At the DFT (r2SCAN) level, SrHI (P4/nmm) shows a G-modulus of 12 GPa and an elastic modulus of 30 GPa.
According to r2SCAN+U, FeCrO4 (Cmmm) has a G-modulus of 101 GPa and an elastic modulus of 261 GPa.
According to r2SCAN+rVV10, KSnBi (P63mc) has a G-modulus of 11 GPa and an elastic modulus of 29 GPa.
At the DFT (PBE) level, VMo2N2 (I4/mmm) shows a G-modulus of 148 GPa and an elastic modulus of 382 GPa.
At the DFT (r2SCAN) level, TaVCr (Imma) shows a G-modulus of 98.9 GPa and an elastic modulus of 260 GPa.
According to DFT (r2SCAN), Mo2Ni3Si (R-3m) has a G-modulus of 147 GPa and an elastic modulus of 373 GPa.
At the DFT (PBE) level, Ti2MoCu (P4/mmm) shows a G-modulus of 42 GPa and an elastic modulus of 114 GPa.
According to DFT (r2SCAN), ZrCoZnGa4 (P4/mmm) (no spin) has a G-modulus of 74 GPa and an elastic modulus of 185 GPa.
According to DFT (r2SCAN), LaRh3B2 (P6/mmm) has a G-modulus of 97.7 GPa and an elastic modulus of 254 GPa.
At the r2SCAN+rVV10 level, α-OsP4 shows a G-modulus of 126 GPa and an elastic modulus of 306 GPa.
According to DFT (r2SCAN), Li3Zr6Cl11 (P-3m1) has a G-modulus of 30.5 GPa and an elastic modulus of 75 GPa.
At the DFT (r2SCAN) level, C15 EuPd2 shows a G-modulus of 39 GPa and an elastic modulus of 104 GPa.
According to r2SCAN+rVV10, Dy3TiBi5 (P63/mcm) has a G-modulus of 32 GPa and an elastic modulus of 83 GPa.
According to DFT (r2SCAN), SrAgPb (P63/mmc) has a G-modulus of 21 GPa and an elastic modulus of 52 GPa.
According to DFT (r2SCAN), YThCo4B4 (P4/mmm) has a G-modulus of 113.9 GPa and an elastic modulus of 278 GPa.
According to DFT (r2SCAN), Li2CaYbBi2 (P-3m1) has a G-modulus of 29.8 GPa and an elastic modulus of 70 GPa.
At the DFT (r2SCAN) level, BaAg5 (P6/mmm) shows a G-modulus of 16 GPa and an elastic modulus of 44 GPa.
At the r2SCAN+rVV10 level, LiBeN (P-6m2) shows a G-modulus of 38 GPa and an elastic modulus of 97 GPa.
According to DFT (r2SCAN), CsV2O5 (P21/m) has a G-modulus of 19 GPa and an elastic modulus of 49 GPa.
According to DFT (r2SCAN), CsSrCl3 (P213) has a G-modulus of 10 GPa and an elastic modulus of 25 GPa.
At the DFT (r2SCAN) level, TbPtBi (P63mc) shows a G-modulus of 37.1 GPa and an elastic modulus of 97.1 GPa.
At the DFT (r2SCAN) level, 2H-LiTaS2 (P63/mmc) shows a G-modulus of 61.3 GPa and an elastic modulus of 150 GPa.
According to DFT (r2SCAN), TiCrIr2B2 (P-62m) has a G-modulus of 159 GPa and an elastic modulus of 398 GPa.
According to DFT (PBE), V3Ir5 (Amm2) has a G-modulus of 157.4 GPa and an elastic modulus of 401 GPa.
According to DFT (r2SCAN), ScHfIr8 (P4/m) has a G-modulus of 156 GPa and an elastic modulus of 394 GPa.
According to DFT (r2SCAN), LuC (Pm-3m) has a G-modulus of 37 GPa and an elastic modulus of 98 GPa.
According to DFT (r2SCAN), Pa2IrAs (R-3m) has a G-modulus of 32 GPa and an elastic modulus of 89 GPa.
At the DFT (r2SCAN) level, LuPO4 (I41/a) shows a G-modulus of 85 GPa and an elastic modulus of 220 GPa. Experimentally, LuPO4 (I41/amd) has a shear modulus of 73.3 GPa (Hill average of elastic constants measured by Brillouin scattering) and a Young's modulus of 192.1 GPa (Hill average of elastic constants measured by Brillouin scattering).
According to r2SCAN+rVV10, RbMgAs (P63/mmc) has a G-modulus of 19.8 GPa and an elastic modulus of 48.1 GPa.
At the r2SCAN+rVV10 level, NaAcTl2 (Fm-3m) shows a G-modulus of 13.3 GPa and an elastic modulus of 35.7 GPa.
At the DFT (r2SCAN) level, perovskite LaLuO3 shows a G-modulus of 75 GPa and an elastic modulus of 193 GPa.
At the r2SCAN+rVV10 level, SrCu2Sb2 (P4/nmm) shows a G-modulus of 22 GPa and an elastic modulus of 59 GPa.